- ω-Ti: r2SCAN meta-GGA maximum phonon frequency 308 cm^-1, DOS-weighted average phonon frequency ω$_{av}$ 192 cm^-1, Θ$_{D}$ from the first moment of the phonon DOS 369 K, largest phonon band gap 0 cm^-1, E$_{ZPE}$ 35.7 meV per atom, specific heat c$_{v}$ at 298 K 0.483 J/(g K) [measured: Ti (P63/mmc): Debye temperature = 420 K (low-temperature value)]
- YNiSi$_{3}$ (space group Cmmm, #65): r2SCAN meta-GGA maximum phonon frequency 484 cm^-1, DOS-weighted average phonon frequency ω$_{av}$ 251 cm^-1, Θ$_{D}$ from the first moment of the phonon DOS 482 K, largest phonon band gap 40 cm^-1, E$_{ZPE}$ 46.7 meV per atom, specific heat c$_{v}$ at 298 K 0.469 J/(g K) [measured: Debye temperature = 466 K (orthorhombic Cmmm, single crystal, calorimetric, thermal relaxation calorimetry)]
- Tl$_{2}$MnF$_{5}$·H$_{2}$O (space group Cmcm, #63): r2SCAN+U+rVV10 maximum phonon frequency 3535 cm^-1, highest zone-centre LO frequency 3535 cm^-1, DOS-weighted average phonon frequency ω$_{av}$ 492 cm^-1, Θ$_{D}$ from the first moment of the phonon DOS 943 K, largest phonon band gap 1804 cm^-1, E$_{ZPE}$ 91.4 meV per atom
- Mg$_{14}$ZnMnO$_{16}$ (space group Pmmm, #47): r2SCAN+U maximum phonon frequency 693 cm^-1, highest zone-centre LO frequency 686 cm^-1, DOS-weighted average phonon frequency ω$_{av}$ 382 cm^-1, Θ$_{D}$ from the first moment of the phonon DOS 732 K, largest phonon band gap 0 cm^-1, E$_{ZPE}$ 71.0 meV per atom
- Ga$_{2}$(SeO$_{3}$)$_{3}$ (space group P6$_{3}$/m, #176): r2SCAN meta-GGA maximum phonon frequency 840 cm^-1, DOS-weighted average phonon frequency ω$_{av}$ 384 cm^-1, Θ$_{D}$ from the first moment of the phonon DOS 736 K, largest phonon band gap 40 cm^-1, E$_{ZPE}$ 71.4 meV per atom, specific heat c$_{v}$ at 298 K 0.494 J/(g K)
- zinc blende HgTe: r2SCAN+rVV10 (remark: may be too low, without LO-TO splitting) maximum phonon frequency 144 cm^-1
- demicheleite-(I) (BiSI) (space group Pnma): r2SCAN+rVV10 maximum phonon frequency 299 cm^-1, highest zone-centre LO frequency 299 cm^-1, DOS-weighted average phonon frequency ω$_{av}$ 127 cm^-1, Θ$_{D}$ from the first moment of the phonon DOS 243 K, largest phonon band gap 70 cm^-1, E$_{ZPE}$ 23.6 meV per atom
- Cs2TeI6 (space group Fm-3m): r2SCAN+rVV10 maximum phonon frequency 180 cm^-1, highest zone-centre LO frequency 179 cm^-1, DOS-weighted average phonon frequency ω$_{av}$ 66 cm^-1, Θ$_{D}$ from the first moment of the phonon DOS 126 K, largest phonon band gap 37 cm^-1, E$_{ZPE}$ 12.2 meV per atom
- GdTi$_{2}$O$_{5}$ (space group Pbam, #55): r2SCAN+U maximum phonon frequency 850 cm^-1, highest zone-centre LO frequency 850 cm^-1, DOS-weighted average phonon frequency ω$_{av}$ 359 cm^-1, Θ$_{D}$ from the first moment of the phonon DOS 688 K, largest phonon band gap 45 cm^-1, E$_{ZPE}$ 66.7 meV per atom
- Ba$_{6}$Ni$_{7}$F$_{26}$ (space group Immm, #71): r2SCAN+U (remark: has imaginary modes) maximum phonon frequency 513 cm^-1
- hcp Zn (space group P63/mmc): r2SCAN meta-GGA maximum phonon frequency 222 cm^-1, DOS-weighted average phonon frequency ω$_{av}$ 125 cm^-1, Θ$_{D}$ from the first moment of the phonon DOS 239 K, largest phonon band gap 0 cm^-1, E$_{ZPE}$ 23.2 meV per atom, specific heat c$_{v}$ at 298 K 0.369 J/(g K) [measured: Debye temperature = 308 K (calorimetric, from low-temperature specific heat)]
- Cu$_{3}$VTe$_{2}$S$_{2}$ (space group Cmm2, #35): r2SCAN meta-GGA maximum phonon frequency 443 cm^-1, highest zone-centre LO frequency 439 cm^-1, DOS-weighted average phonon frequency ω$_{av}$ 189 cm^-1, Θ$_{D}$ from the first moment of the phonon DOS 363 K, largest phonon band gap 85 cm^-1, E$_{ZPE}$ 35.2 meV per atom
- Al$_{2}$TeSe$_{2}$ (space group I4$_{1}$md, #109): r2SCAN+rVV10 maximum phonon frequency 443 cm^-1, highest zone-centre LO frequency 443 cm^-1, DOS-weighted average phonon frequency ω$_{av}$ 199 cm^-1, Θ$_{D}$ from the first moment of the phonon DOS 383 K, largest phonon band gap 57 cm^-1, E$_{ZPE}$ 37.1 meV per atom
- NaLaCoWO$_{6}$ (space group P2$_{1}$, #4): r2SCAN+U maximum phonon frequency 891 cm^-1, highest zone-centre LO frequency 888 cm^-1, DOS-weighted average phonon frequency ω$_{av}$ 322 cm^-1, Θ$_{D}$ from the first moment of the phonon DOS 618 K, largest phonon band gap 25 cm^-1, E$_{ZPE}$ 59.9 meV per atom
- ScSn$_{2}$ (space group I4$_{1}$/amd, #141): r2SCAN meta-GGA maximum phonon frequency 222 cm^-1, DOS-weighted average phonon frequency ω$_{av}$ 127 cm^-1, Θ$_{D}$ from the first moment of the phonon DOS 244 K, largest phonon band gap 8 cm^-1, E$_{ZPE}$ 23.7 meV per atom, specific heat c$_{v}$ at 298 K 0.256 J/(g K)
- Mg$_{2}$Pd (space group Fd-3m, #227): r2SCAN meta-GGA maximum phonon frequency 314 cm^-1, DOS-weighted average phonon frequency ω$_{av}$ 179 cm^-1, Θ$_{D}$ from the first moment of the phonon DOS 344 K, largest phonon band gap 9 cm^-1, E$_{ZPE}$ 33.4 meV per atom, specific heat c$_{v}$ at 298 K 0.449 J/(g K)